1. YSF (P6_3mc): an estimate of Ce³⁺'s light (PBEsol ΔSCF and a learned potential's force constants, scaled to measurement) estimated Eem (Ce³⁺, 5d→4f) 2.34 eV